* NbV$_3$Au$_3$ (P6mm): PET-OMat-S (machine-learned potential) (remark: not the ground state) volume per atom 17.0 Å³/atom
* CdInPTe (R3m): r2SCAN meta-GGA volume per atom 30.0 Å³/atom
* Cr$_3$N (P6$_3$22): r2SCAN+rVV10 volume per atom 9.9 Å³/atom
* V$_3$CuN (Pm$\bar{3}$m): DFT-LDA volume per atom 11.2 Å³/atom
* BaCaBi$_2$O$_4$I$_2$ (Amm2), ε$_{biax}$ = +3% in the (001) plane: DFT (PBEsol) volume per atom 23.4 Å³/atom
* KMg4Sb3 (P4/mmm), at 2 GPa: HISS+SOC volume per atom 28.6 Å³/atom
* Rb2TlInO4 (P2/m), +2% biaxial strain in the (010) plane: MACE-MPA-0 (machine-learned potential) volume per atom 17.3 Å³/atom
* LaCuO2 (P63/mmc), -0.5% biaxial strain in the (0001) plane: DFT (PBEsol) volume per atom 17.6 Å³/atom; vs expt.: unstrained LaCuO2 (R-3m): volume = 18.10 Å³/atom (diffraction)